Calculated properties

Task: estimate the DD-RSH-CAM+SOC result for orthorhombic PbZn₂O₃ (Immm).
Answer: calculated band gap 3.01 eV

Q: What does HSE06 give for rhombohedral Sc₂SbS (R3̄m)?
A: The volume is 21.1 Å³ per atom.

Task: estimate the LDA result for trigonal Mo₂SnS₃Se₃ (P3m1).
Answer: calculated band gap 0.00 eV

Q: What does PBEsol give for MgCd2Hg2Se5 (C2) (remark: doubtful: it relaxed to a cell whose proportions differ from the given one's by over 8%)?
A: The volume is 28.1 Å³ per atom.

Task: estimate the HSE06 result for orthorhombic ordered PbS₀.₂₅Se₀.₅Te₀.₂₅ (Cccm) (remark: doubtful: it includes the strain energy of another functional's geometry).
Answer: energy relative to the I-4m2 order -8.492 meV/atom

Task: estimate the DD-RSH-CAM result for tetragonal Ca₂PbO₄ (I4/mmm) (cell parameters taken from Ca₂ZrO₄).
Answer: calculated band gap 3.83 eV
In experiments on Ca2PbO4 (Pbam), the optical gap is 2.94 eV (from a Tauc plot, at an unstated temperature, by diffuse reflectance, on a powder).

Task: estimate the DSH result for trigonal BaZnO₂ (P3₁21) ((101̄0)-plane biaxial strain: -1.6%).
Answer: calculated smallest direct gap 5.226 eV

Task: estimate the HSE06 result for orthorhombic Au₂ZnGeS₂Se₂ (Fmm2) (remark: doubtful).
Answer: calculated band gap 0.23 eV

Task: estimate the HSE06 result for orthorhombic Pb₄SnSe₂Te₃ (Imm2) ((010)-plane biaxial strain: +4.5%).
Answer: calculated smallest direct gap 0.983 eV, energy relative to the unstrained cell 26.73 meV/atom and mean in-plane stress, positive in tension 2.604 GPa

Q: What does PBEsol give for Cu3In2 (Cmce)?
A: The volume is 15.9 Å³ per atom.

Task: estimate the PBEsol+SOC result for rhombohedral CaPuO₄ (R3̄m) (remark: doubtful).
Answer: density of states within about 0.2 eV of the Fermi level 0.654 states/eV per atom

Q: What does r2SCAN give for monoclinic ordered In₀.₅Ga₀.₅Al₂NP₂ (Cm)?
A: The energy of formation is -0.68 eV per atom.

Task: estimate the WC result for SrAuBi (P63/mmc).
Answer: elastic constant C44 19.98 GPa, Poisson's ratio (Hill average) 0.279, longitudinal speed of sound in a polycrystal 2.940 km/s, transverse speed of sound in a polycrystal 1.627 km/s and elastic Debye temperature 175.3 K

Q: What does HSE06 give for CsTl2TaSe4 (I-42m) (remark: doubtful: it includes the strain energy of another functional's geometry)?
A: The energy of formation is -0.88 eV per atom.

Task: estimate the PBEsol+DMFT result for orthorhombic CrCo₅ (Cmmm).
Answer: calculated band gap 0.00 eV

Q: What does SevenNet-0 (machine-learned potential) give for monoclinic Li₂UTe₃ (C2/m)?
A: The volume is 27.8 Å³ per atom.

Q: What does PET-OMAD-S (machine-learned potential) give for tetragonal Ga₃BP₄ (I4̄2m) (chemically ordered, Fmm2)?
A: The energy of formation is -0.32 eV per atom.

Task: estimate the TM result for rhombohedral CuCrTe₂ (R3̄m) (6 GPa).
Answer: density of states within about 0.2 eV of the Fermi level 0.342 states/eV per atom, mean Fermi velocity 5.083 10⁵ m/s, spin polarisation near the Fermi level -36.13 % and largest spin moment on one atom 2.500 μB

Q: What does HSE06+D3(BJ) give for δ-GaSe (P63mc) (+4.5% shear strain between [1-100] and [11-20])?
A: The calculated smallest direct gap is 1.828 eV.
In experiments on GaSe (P63mc), the band gap is 2.3 eV (film, 3 layers, 77 K, scanning tunnelling spectroscopy).

Q: What does PBEsol give for In3GaP4 (Amm2)?
A: The calculated smallest direct gap is 0.543 eV.
In experiments on In0.75Ga0.25P (P63mc), the band gap is 1.6 eV (nanostructure, 10 K, photoluminescence assigned to band-to-band emission).

Q: What does HSE06 give for Pb5Si4C3 (Pm) (at 0.5 GPa)?
A: The density of states within about 0.4 eV of the Fermi level is 0.199 states/eV per atom.

Task: estimate the PBEsol result for β-Li₃PO₄ ([100] axis strained uniaxially by -2%).
Answer: static permittivity 5.4

Q: What does AM05 give for cubic ordered Fe₂CoSn₀.₂₅Ge₀.₇₅ (P4̄3m) (remark: doubtful: it includes the strain energy of another functional's geometry)?
A: The energy of formation is -0.14 eV per atom.

Task: estimate the r2SCAN result for rhombohedral Nb₂Os₃Sn₂ (R3m) (-3% [0001] uniaxial strain, lateral dimensions fixed).
Answer: median energy of the optical transitions 2.949 eV, energy relative to the unstrained cell 19.95 meV/atom and uniaxial stress, positive in tension -12.19 GPa